[WC] cubic AsTe (space group Fm-3m): density of states N(E) averaged over approximately EF ± 0.4 eV = 0.520 states/eV per atom
[MS0] orthorhombic Zn4TeSSe2 (space group P222_1), superlattice period 2 + 2 (remark: doubtful: it includes the strain energy of another functional's geometry): heat of formation = -0.63 eV/atom
[HSE06 hybrid DFT] orthorhombic CoNiInSb (space group Pmn2_1): calculated VBM–CBM gap = 0.00 eV
[PET-OMat-S+D3(BJ) (machine-learned potential)] tetragonal AgPN2 (space group I-42d): cell volume per atom = 11.0 Å^3/atom
[MVS] tetragonal MnCo2Al2Ga2 (space group P4mm), superlattice period 1 + 1: net magnetization = 0.45 μB/atom
[WC] PdCu4Au2 (space group P-4m2): calculated VBM–CBM gap = 0.00 eV
[MACE-MPA-0 (machine-learned potential)] orthorhombic TiAlRu (space group Pmma), superlattice period 2 + 2: K0 = 133 GPa
[PET-MAD-S 1.6 (machine-learned potential)] monoclinic YSeF (space group C2/m): cell volume per atom = 21.2 Å^3/atom; vs experiment: YSeF (Pnma): volume = 21.28 Å³/atom (diffraction)
[HSE06 hybrid DFT] monoclinic SrY2Se4 (space group P2/m): cell volume per atom = 30.3 Å^3/atom
[r2SCAN meta-GGA] orthorhombic Ru2Ge (space group Pnma): ρ = 11.06 g/cm3, average nearest-neighbor distance = 2.498 angstrom, lattice parameter a = 5.350 angstrom, b-axis length = 4.101 angstrom, lattice constant c = 7.518 angstrom, mean interatomic distance between germanium and its 10 nearest neighbouring atoms = 2.632 angstrom
[EAM (force field)] monoclinic MoWAg2CuAl3 (space group Pm), superlattice period 2 + 2: K0 = 95 GPa
[DFT (PBEsol)] orthorhombic Mg3ZnSeSTe2 (space group Pmm2), superlattice period 1 + 1: hole eff. mass (directional harmonic avg.) = 0.567 mₑ
[MACE-MPA-0 (machine-learned potential)] BaMg2CuIn (space group I4mm): K0 = 32 GPa
[HSE06 hybrid DFT] rhombohedral MgNb2C (space group R-3m): cell volume per atom = 15.8 Å^3/atom
[r2SCAN meta-GGA] NdGa2Sb (space group P4/mmm): cell volume per atom = 23.0 Å^3/atom
[DFT-LDA] tetragonal Pt6AgAu (space group P4/mmm), superlattice period 1 + 1: density of states N(E) averaged over approximately EF ± 0.4 eV = 1.009 states/eV per atom
[r2SCAN meta-GGA] hexagonal NbMo2Co3 (space group P-6m2) (remark: doubtful: it includes the strain energy of another functional's geometry): heat of formation = 0.34 eV/atom
[MGGAC] orthorhombic HfFeZn2Ag2 (space group Imm2), superlattice period 1 + 1: net magnetization = 0.32 μB/atom
[PET-OMat-S (machine-learned potential)] Co2CuSn (space group Amm2): G_VRH = 51.79 GPa, VRH Young's modulus = 138.4 GPa, highest phonon frequency at q = 0 for the cell used in the calculation = 252.6 cm-1, Poisson's ratio (Hill) = 0.337, longitudinal wave velocity of the polycrystalline aggregate = 4.737 km/s, transverse elastic wave velocity in the polycrystal = 2.352 km/s
[HISS] hexagonal BaCo3Pb2 (space group P6/mmm) (remark: doubtful: the cell isn't fully relaxed): density of states N(E) averaged over approximately EF ± 0.4 eV = 0.462 states/eV per atom, spin polarisation near the Fermi level = -15.40 %, G_VRH = 7.20 GPa, VRH Young's modulus = 20.68 GPa, C11 = 60.59 GPa, C12 = 59.63 GPa
[HSE06 hybrid DFT] U2SbAsSe2 (space group P-4m2), 1 + 1 superlattice: net magnetization = 0.91 μB/atom
[PBEsol+D3] cubic Zn2C (space group Fm-3m): longitudinal wave velocity of the polycrystalline aggregate = 5.662 km/s, transverse elastic wave velocity in the polycrystal = 3.157 km/s, Debye temperature from elastic constants = 469.1 K
[r2SCAN+rVV10] tetragonal Fe2Pt2NiAuCu2 (space group P-4m2), superlattice period 1 + 1: net magnetization = 0.99 μB/atom
[r2SCAN meta-GGA] trigonal Pb2SeS (space group P-3m1), superlattice period 3 + 3: ρ = 7.778 g/cm3, average nearest-neighbor distance = 3.031 angstrom, lattice parameter a = 4.296 angstrom, lattice constant c = 21.05 angstrom, mean interatomic distance between sulfur and its 6 nearest neighbouring atoms = 3.002 angstrom, mean interatomic distance between selenium and its 6 nearest neighbouring atoms = 3.075 angstrom